Computed values

Calculations on InBN2 (P-4m2) with AM05 yield a harmonic mean of the directional hole effective masses of 0.315 m₀.

With GW (G₀W₀@PBE), we obtain for β-caesium chloride a theoretical min. direct gap of 7.644 eV. In the lab, CsCl (CsCl type, Pm-3m) shows a band gap of 8.3 eV (mostly low-temperature values).

Calculations on lithia (Fm-3m) with PBE+D3 yield an average volume per atom of 8 Å^3/atom. Measurements on Li2O (Fm-3m) find a volume of 8.23 Å³/atom (diffraction).

With PBEsol, we obtain for beryllium mercury sulfide (BeHgS2) (P-4m2) (remark: doubtful) an ε(0) of 16.

With PBEsol, we obtain for rutile-type iridium dioxide an electronic DOS in a window of about ±0.2 eV centered on the Fermi energy of 0.468 states/eV per atom, a Drude plasma energy ħω_p averaged over directions of 3.961 eV, a basal-plane Drude plasma energy ħω_p of 4.276 eV, an intraband plasma energy for polarisation parallel to the c axis of 3.241 eV, an orientation-averaged ρλ product of 11.81 10⁻¹⁶ Ω m² and a (ρλ)_ab of 10.55 10⁻¹⁶ Ω m².

Calculations on Cs4IBr3 (Im-3m) with PBEsol yield an E_f of -1.8 eV per atom.

Calculations on ScGaAl2N4 (R3m) with PBEsol yield a Hill-averaged shear modulus G_H of 161.1 GPa, a polycrystalline Young's modulus (Hill) of 394.7 GPa, an elastic stiffness coefficient c11 of 498.7 GPa, an elastic stiffness coefficient c12 of 129.8 GPa and an elastic stiffness coefficient c13 of 87.69 GPa.

Calculations on the Hf-Ir compound Hf2Ir (I4/mcm) with LDA yield an average volume per atom of 19 Å^3/atom.

With PET-OMAD-S (machine-learned potential), we obtain for Hg4TeS3 (P-43m) a transverse sound velocity v_t of the polycrystalline aggregate of 1.345 km/s and a Debye temperature from elastic constants of 149.6 K.

Calculations on CaTiO3 (R-3) with PET-OMAD-S (machine-learned potential) yield an average volume per atom of 12 Å^3/atom. Experimentally, CaTiO3 (Pnma) has a volume of 11.17 Å³/atom (diffraction).

With PET-OMAD-S (machine-learned potential), we obtain for zinc-blende cadmium(II) telluride (F-43m) an average volume per atom of 34 Å^3/atom. In experiments on it, the volume is 34.01 Å³/atom (diffraction).

Calculations on magnesium zinc oxide (MgZnO2) (I-42d) with SevenNet-0 (machine-learned potential) yield an E_f of -2.1 eV per atom.

Calculations on wurtzite magnesium sulphide (P63mc) with PBEsol yield an average volume per atom of 23 Å^3/atom. When MgS (Fm-3m) is measured, the volume is 17.61 Å³/atom (diffraction).

With PBE, we obtain for TaSbS2 (P-6m2) an average volume per atom of 21 Å^3/atom.

With HSE06, we obtain for Al2AsSb (P-4m2) (+0.75% biaxial strain in the (001) plane) a theoretical min. direct gap of 1.319 eV.

With PET-OMAD-S (machine-learned potential), we obtain for α-elemental tin (Fd-3m) (+0.5% biaxial strain in the (001) plane) (remark: without LO-TO splitting) a highest-frequency Γ mode without LO–TO splitting of 182 cm-1. As measured, Sn (diamond cubic (alpha-Sn), Fd-3m) has a highest zone-centre phonon of 198 cm⁻¹ (film, 300 K, Raman spectroscopy).